DFT results

| Compound | Symmetry | Case | measured | Theory | Enthalpy of formation [eV atom⁻¹] |
|---|---|---|---|---|---|
| In2 Mo1 O10 Te2 | P21/c, monoclinic | - | - | r2SCAN+rVV10 | -1.68 |
| AgInTeSe | I-42d, tetragonal | random-alloy phase | - | r2SCAN+rVV10 | -0.40 |
| V0.5Ti0.5Au4 | I4/m, tetragonal | random-alloy phase | - | r²SCAN | -0.20 |
| Ti0.267Hf0.733N | Fm-3m, cubic | random-alloy phase | - | r²SCAN | -1.88 |
| Cu2ZnGe0.75Sn0.25S4 | I-42m, tetragonal | random-alloy phase | - | r²SCAN | -0.56 |
| Mn0.767Mo0.233B | Cmcm, orthorhombic | random-alloy phase | - | r²SCAN | -0.43 |
| In4 O12 Sn3 | P1, triclinic | - | - | r²SCAN | -1.82 |
| Ag1 Au1 Ba4 | C2/c, monoclinic | - | - | r2SCAN+rVV10 | -0.29 |
| YPS4 (yttrium thiophosphate) | I41/acd, tetragonal | - | - | r²SCAN | -1.22 |
| chalcopyrite magnesium germanium diarsenide | - | - | - | r²SCAN | -0.36 |
| Sc1.792Lu0.208O3 | Ia-3 | random alloy | - | r²SCAN | -3.85 |
| AgPdS4 | C2/m | - | - | r2SCAN+rVV10 | -0.09 |
| Br2 Cu2 O4 Sr3 | I4/mmm, tetragonal | - | - | r2SCAN+rVV10 | -2.15 |
| Ni0.25Pt0.75Te2 | P-3m1, trigonal | random-alloy phase | - | r2SCAN+rVV10 | -0.38 |
| HfZr4N4 | I4/m | - | - | r²SCAN | -1.74 |
| Sr0.75Ba0.25MoO4 | I41/a, tetragonal | random-alloy phase | - | r²SCAN | -2.76 |
| CuTeSeCl | P21/c | - | - | r2SCAN+rVV10 | -0.40 |
| Sc1.5Lu0.5Si2O7 | C2/m, monoclinic | random-alloy phase | - | r²SCAN | -3.45 |
| Cu2 Ge1 Mg1 Se4 | I-42m, tetragonal | - | - | r²SCAN | -0.58 |
| Ge1 H1 K1 O3 | Cmc21, orthorhombic | - | - | r²SCAN | -1.73 |
| Cu17 In2 | R-3m, rhombohedral | - | - | r²SCAN | 0.07 |
| NiMgV2O7 | P21/c | random alloy | - | r2SCAN+U | -2.34 |
| Zn0.104Cd0.896S | P63mc, hexagonal | random-alloy phase | - | r2SCAN+rVV10 | -0.80 |
| V1.25Mo3.75Si3 | I4/mcm, tetragonal | random-alloy phase | - | r²SCAN | -0.47 |
| Br2 F1 Gd1 | P63/mmc, hexagonal | - | - | r2SCAN+rVV10 | -2.92 |
| HfSe0.042O1.958 | P21/c, monoclinic | random-alloy phase | - | r²SCAN | -3.71 |
| ZrTe2 (zirconium(IV) telluride) | P63mc, hexagonal | - | ZrTe2 (P-3m1): formation enthalpy = -294.1 kJ/mol (powder, 298.15 K, fluorine combustion calorimetry) | r2SCAN+rVV10 | -1.05 |
| CuGa0.875Al0.125Te2 | I-42d, tetragonal | random-alloy phase | - | r2SCAN+rVV10 | -0.33 |
| PdSi0.25Sn0.75 | Pnma | random alloy | - | r²SCAN | -0.47 |
| W0.048Pt0.952Se2 | P-3m1, trigonal | random-alloy phase | - | r2SCAN+rVV10 | -0.42 |
| Te2O5 (tellurium pentoxide) | P21, monoclinic | - | - | r²SCAN | -1.00 |
| monoclinic zirconium oxide | - | - | formation enthalpy = -1097.5 kJ/mol, or -3.7915 eV/atom (α, 298 K) | r²SCAN | -3.74 |